Computed values

formula, symmetry, system, functional, remark, result, lab value
TiN, Cm, -, DFT (r2SCAN), -, average volume per atom 10.6 Å³ per atom, TiN (Fm-3m): volume 9.51 Å³/atom (diffraction)
TaMoIr2, "Cmmm, No. 65", -, optB88-vdW, -, DOS near E_F (about ±0.2 eV) 0.758 states/eV per atom; avg. Fermi velocity v_F 5.416 10⁵ m/s, -
In2Ga3AsBi4, "Imm2, No. 44", -, DFT (PBEsol), -, E_f 0.03 eV per atom, -
Lu2Si2O7, P21/c, -, DFT (r2SCAN), -, ρ 6.304 g/cm³; average nearest-neighbor distance ⟨d_NN⟩ 1.731 Å; length of lattice vector a 4.703 Å; cell length b 10.63 Å; c lattice constant 5.492 Å; β angle of the conventional unit cell 96.25 °, "Lu2Si2O7 (type C (monoclinic), C2/m): density 6.1 g/cm³ (powder, X-ray density)"
TiW2Co, Imm2, -, DFT (r2SCAN), without LO-TO splitting, highest Γ-point phonon frequency 303 cm^-1, -
Cd2HgZn3Te6, "P3m1, No. 156", -, hybrid DFT (HSE06), -, ρ 5.976 g/cm³; average nearest-neighbor distance ⟨d_NN⟩ 2.717 Å; length of lattice vector a 4.488 Å; c lattice constant 22.10 Å; ⟨d⟩ from the Te site to its 4 NNs 2.755 Å, -
Zr3MoRu2, "P4/mmm, No. 123", -, rMS-RPBEl, -, DOS near E_F (about ±0.2 eV) 0.679 states/eV per atom, -
SrSiAs2, "I-42d, No. 122", -, DFT (PBEsol), -, θ_D from elastic constants 242.4 K, -
Sc4AsSb2Bi, "P2/m, No. 10", -, PET-MAD-S 1.6 (machine-learned potential), -, average volume per atom 24.6 Å³ per atom, -
AgCNS, "C2/c, No. 15", shear strain of +1.5% between the [010] and [100] directions, DFT (LDA), -, strain energy per atom 0.276 meV atom⁻¹; shear component of the stress tensor 0.394 GPa, -
Sn3Ge2C, "I-4m2, No. 119", -, PET-OMAD-S (machine-learned potential), -, average volume per atom 23.8 Å³ per atom, -
Au2AsPSe8, "P1, No. 1", -, r²SCAN+rVV10+SOC, -, E_f -0.03 eV per atom, -